Calculated properties

Sn2GeSi (space group Pm) / PET-OMAD-S (machine-learned potential) / average volume per atom 28 Å³/atom
Mg3ZnO4 (space group Pm-3m) / DFT (r2SCAN) / bulk modulus K 176 GPa
GeO8Si2Ti (space group #71), (100)-plane biaxial strain: +2% / DFT (LDA) / directional harmonic mean hole mass ⟨1/m_h*⟩⁻¹ 1.657 m0
stranskiite (As2CuO8Zn2), (010)-plane biaxial strain: +0.75% / DFT-PBEsol / lattice constant a 5.137 Å / b 5.294 Å / length of lattice vector c 6.788 Å / density 4.944 g/cm3 / avg. NN distance r_NN 1.767 Å / shortest Cu–neighbor distance in the first coordination shell 1.905 Å [experimental value: unstrained As2CuO8Zn2 (stranskiite, P-1): density 5.23 g/cm³ (single crystal, measured specific gravity)]
Ba5Fe2O10Sb (space group #139) / PBE+U / computed E_CBM − E_VBM over the mesh k-points only (may exceed the true E_g, taken as 0 if below 0.1 eV) 0.00 eV
InTl2GaSe4 (space group P2/m), +0.5% biaxial strain in the (001) plane / revPBE / computed band gap 0.0 eV
O6PbTi2Zr (space group #121) / DFT (r2SCAN) / magnetic moment 0.2 μ_B/atom
monoclinic HfO2 (space group #14), +2.4% strain applied along the [010] axis / DFT-PBE / d_max from Hf to its first coordination shell 2.292 Å / average lateral strain -0.925 %
CuGaSSe (space group #9), (100)-plane biaxial strain: +1.2% / B3LYP / computed minimum direct band gap 1.662 eV [experimental value: unstrained CuGaSSe (I-42d): optical gap 1.92 eV (absorption)]
1T-HfS2 (space group P-3m1), -3% biaxial strain in the (0001) plane / HSE06@PBE / computed minimum direct band gap 2.476 eV
HfO6Sr2Ti (space group #123), under 3 GPa pressure / PET-OMat-S (machine-learned potential) / average volume per atom 13 Å³/atom
Li2ZrTeO6 (space group R3) / DFT-PBEsol (remark: doubtful) / avg. NN distance r_NN 1.962 Å / length of lattice vector c 13.90 Å / Te-site bond length averaged over the 6 nearest neighbours 1.943 Å [experimental value: a = 5.173, c = 13.851 Å (diffraction)]